DFT results

We ran MACE-MPA-0 (machine-learned potential) on BrClI2Na12O4 (space group I4/mmm, #139) and found that its formation energy is -1.45 eV per atom.

We ran PBEsol on CHfN2Ti2 (space group P3m1, #156) and found that its formation energy is -1.61 eV per atom.

When HfN2Ta (space group P-6m2, #187) is calculated with PET-OMAD-S (machine-learned potential), the formation energy is -1.60 eV per atom.

We ran PBEsol on A-type Y2O3 (space group P-3m1) and found that its formation energy is -3.65 eV per atom. Measurements on Y2O3 (cubic, Ia-3) find a formation enthalpy of -455.4 kcal/mol, or -3.95 eV/atom (298 K).

We ran LDA on Ge2Sb2Se5 (space group P-3m1) (remark: doubtful: it includes the strain energy of another functional's geometry) and found that its formation energy is -0.23 eV per atom.

We ran PET-OMat-S (machine-learned potential) on CoCuGe2La (space group I-4m2, #119) and found that its formation energy is -0.52 eV per atom.

When AsBr3Sr3 (space group Pm-3m, #221) is calculated with PBEsol, the formation energy is -1.94 eV per atom.

When InGa3Te4 (space group I-42m) is calculated with PBEsol, the formation energy is -0.19 eV per atom.

We ran r2SCAN+SOC on Rb2PdHgI6 (space group I4/mmm) (remark: doubtful: it includes the strain energy of another functional's geometry) and found that its formation energy is -1.00 eV per atom.

When AlPdPtZn (space group Fmmm, #69) is calculated with PBEsol, the formation energy is -0.76 eV per atom.

When Cd2Hg2MgO6Zn (space group Cm, #8) is calculated with SevenNet-l3i5 (machine-learned potential), the formation energy is -1.04 eV per atom.

When a nanosheet of FeSe (space group P4/nmm, #129) (1 layer) is calculated with RPBE (remark: doubtful: it includes the strain energy of another functional's geometry), the formation energy is -0.19 eV per atom.

We ran r²SCAN on In2GaAlSb4 (space group Pmm2) (remark: doubtful: it includes the strain energy of another functional's geometry) and found that its formation energy is -0.24 eV per atom.

We ran SevenNet-0+D3(BJ) (machine-learned potential) on Al4In4N12ScY3 (space group P3m1, #156) and found that its formation energy is -0.92 eV per atom.

When AgCuIn2S4 (space group Ama2, #40) is calculated with PBEsol, the formation energy is -0.42 eV per atom.

We ran PET-OMAD-S+D3(BJ) (machine-learned potential) on C4Si3Ti (space group P3m1, #156) and found that its formation energy is -0.18 eV per atom.

We ran revPBE on IrRu (space group R-3m, #166) (remark: doubtful: it includes the strain energy of another functional's geometry) and found that its formation energy is -0.01 eV per atom.

We ran r²SCAN on AlIn3Sb3As (space group R3m) (remark: doubtful: it includes the strain energy of another functional's geometry) and found that its formation energy is -0.28 eV per atom.

When a nanosheet of Ga2In4SSe5 (space group Cm, #8) (1 layer) is calculated with PET-MAD-S 1.6+D3(BJ) (machine-learned potential), the formation energy is -0.62 eV per atom.

When a nanosheet of BiSbSe2Te is calculated with SCAN (remark: doubtful: it includes the strain energy of another functional's geometry), the formation energy is -0.18 eV per atom.

When Al6AsP5 (space group Cm, #8) is calculated with PET-OMat-S (machine-learned potential), the formation energy is -0.60 eV per atom.

When kesterite Cu2S4SnZn is calculated with MS2 (remark: doubtful: it includes the strain energy of another functional's geometry), the formation energy is -0.43 eV per atom. Experiment gives it a formation enthalpy of -468 kJ/mol (at 298 K, by reaction calorimetry from simple sulphides).

When ScInGaAlS6 (space group Cm) is calculated with PET-MAD-S 1.6 (machine-learned potential), the formation energy is -1.22 eV per atom.

We ran r²SCAN on RbKTiCl6 (space group F-43m) and found that its formation energy is -2.09 eV per atom.